{"formula": "Mg6Hg5", "sg": "Ibam", "xc": "r²SCAN", "atomic volume [Å³ per atom]": 21.5}
{"formula": "YSiH", "sg": "Cmcm", "xc": "r²SCAN", "atomic volume [Å³ per atom]": 15.1}
{"formula": "K2BrClF2", "sg": "C2/m", "xc": "r2SCAN+rVV10", "atomic volume [Å³ per atom]": 27.1}
{"formula": "SrMo2N2", "sg": "R-3m", "xc": "GGA-PBEsol", "atomic volume [Å³ per atom]": 13.1}
{"formula": "Chevrel-phase KMo6S8", "xc": "r²SCAN", "atomic volume [Å³ per atom]": 19.7}
{"formula": "Hf2CH2", "sg": "P-3m1", "xc": "r²SCAN", "atomic volume [Å³ per atom]": 10.2}
{"formula": "BN", "sg": "Imm2", "xc": "r2SCAN+D4", "atomic volume [Å³ per atom]": 10.5, "experiment": "BN (F-43m): volume = 5.91 Å³/atom (diffraction)"}
{"formula": "Cs2NaRhCl6", "sg": "Fm-3m", "xc": "r2SCAN+rVV10", "atomic volume [Å³ per atom]": 26.5}